## Mn2 Pd4 Sb1 Sn1 (R-3m, rhombohedral), Cd_{Sb} defect, substitution level 1/4
r²SCAN results
substitutional energy: -0.1 eV

## K1 N1 O2 (P2_1/c, monoclinic)
HSE06 results
calculated bandgap energy: 4.6 eV

## K2PtC6N6 (P-31m)
HSE06 results
calculated maximum bandgap in the neighbourhood of the Fermi energy: 7.376 eV
calculated HOMO-LUMO energy gap ΔEHL: 7.376 eV

## Se1 Zn1 (R-3m, rhombohedral)
GLLB-SC results
hole eff. mass (directional harmonic avg.): 0.466 mₑ
experimental value: Se1 Zn1 (phase not stated): hole mass = 0.6 m_e (300 K, zincblende and wurtzite not distinguished)

## MgTiAu4 (Cmmm), (010) surface, 4.3 Å film
PBEsol results
specific surface energy: 1.6 J/m2

## chalcopyrite ZnSnP2 (I-42d), Bi substituting for P, 25% Bi
HSE06 results
a-axis length: 5.868 Å
c-axis length: 11.73 Å
mean dopant-site bond length (CN = 4): 2.762 Å
ΔV/V (per-atom volumes): 10.95 %

## Al2 As1 B2 N3 (010) surface (Cm, monoclinic), 6.6-Å-thick slab
r²SCAN results
specific surface energy: 1.0 J/m2

## 2H-VSe2, nanosheet, 3L
HSE03 results
magnetic moment per atom: 0.3 μB/atom

## Nb14FePt (P4/mmm), neutral Nb vacancy (site 2 of 5), 32-atom cell
r²SCAN results
average outward displacement of the defect's nearest neighbors: -0.111 Å
largest displacement magnitude among host-lattice atoms: 0.114 Å

## Sc6Te5BrS6 (Imm2), middle pair
r²SCAN+D3(BJ)-ATM results
remark: doubtful: it includes the strain energy of another functional's geometry
E_int of the pair (< 0 for attraction): 0.045 eV

## Hf1 S4 Sr2 (100) surface (Pbam, orthorhombic), 18.2-Å-thick slab
rev-vdW-DF2 results
ionization potential: 5.4 eV

## Se1 Te1 Zr1 (P2_1/m, monoclinic), Br_{Te} defect, 25% Br doping
rVV10 results
electronic density of states near the Fermi level (within about 0.4 eV): 0.419 states/eV per atom

## Hf2Se3Te (C2/m)
PBEsol results
electronic density of states near the Fermi level (within about 0.4 eV): 0.166 states/eV per atom

## La2 Lu1 O9 Y3 (P3m1, trigonal), V_{O}⁰ defect (site 5 of 9), vs. pure elements, 45 atoms/cell
r²SCAN+D3(BJ)-ATM results
remark: doubtful: it includes the strain energy of another functional's geometry
formation energy E_f: 7.0 eV

## Ni4 P4 Ta5 (P-1, triclinic), V_{Ni}⁰ defect, simulation box of 26 atoms
PBEsol results
electronic density of states near the Fermi level (within about 0.4 eV): 0.397 states/eV per atom

## H4 I1 P1 (P4/nmm, tetragonal), nanosheet, layer number N = 1
vdW-DF-C09 results
formation enthalpy: -0.1 eV per atom

## Sb2 Se1 Te2 (P2/m, monoclinic)
rVV10 results
remark: without LO-TO splitting
maximum zone-center phonon frequency (no LO-TO splitting): 167 cm-1
experimental value: Sb2 Se1 Te2 (rhombohedral tetradymite-type, R-3m): highest zone-centre phonon = 168 cm⁻¹ (300 K, polarised micro-Raman)

## CoPtCu2 (I4/mmm)
AM05 results
magnetic moment per atom: 0.5 μB/atom

## CdBiSb (P3m1), (11-20) surface, 12.8 Å film
r²SCAN results
remark: doubtful: it includes the strain energy of another functional's geometry
specific surface energy: 0.4 J/m2

## Ag1 Cu8 (0001) surface (R-3, rhombohedral), 12.5-Å-thick slab
SOGGA results
work function: 4.8 eV

## Ti3MnRh4 (P4/mmm), neutral Ti vacancy (next to 4 Mn, 8 Rh and 2 Ti), 32-atom cell, from the pure elements
PET-OMat-S (machine-learned potential) results
remark: not the ground state
formation energy E_f: 2.4 eV

## K2Pd3Te4 (Fmmm), (001) surface, 6.7 Å film
r²SCAN results
specific surface energy: 0.1 J/m2

## Cu1 Ni4 Ti1 (R3m, rhombohedral)
LDA results
formation enthalpy: -0.2 eV per atom

## Au1 Mg1 Sb1 (F-43m, cubic)
PBEsol results
mean atomic volume: 22 Å^3/atom

## Ba3SrPt2O9 (P-3m1), Ca substituting for Ba (9-fold site), 1 in 6
r²SCAN results
electronic density of states near the Fermi level (within about 0.4 eV): 0.661 states/eV per atom

## As2 In3 Sb1 (110) surface (Cmc2_1, orthorhombic), 13.0-Å-thick slab
PBEsol results
E_vac − E_CBM: 4.2 eV

## Ba1 Ge1 O6 Os1 (11-20) surface (P312, trigonal), 5.2-Å-thick slab
PBEsol results
E_vac − E_CBM: 3.9 eV

## Ba3ZnN2O (P4/mmm), As substituting for N, 1 in 8
r²SCAN results
substitutional energy: -0.2 eV

## Sr2As (I4/mmm), (100) surface, 9.5 Å film
r²SCAN results
work function: 2.4 eV

## Cd2ZnS2Te (P3m1), (11-20) surface, 8.3 Å film
LDA results
ionization potential: 5.5 eV

## CrGaAl2 (I4/mmm), neutral Al-on-Ga antisite, 32-atom cell, from the pure elements
PBEsol results
formation energy E_f: 0.0 eV

## Ta8Nb (I4/mmm), (110) surface, 13.9 Å film
r²SCAN results
mean nearest-neighbour distance: 2.803 Å
separation of the film's two opposite outermost atomic planes: 11.51 Å
separation of the closest pair of atoms: 2.758 Å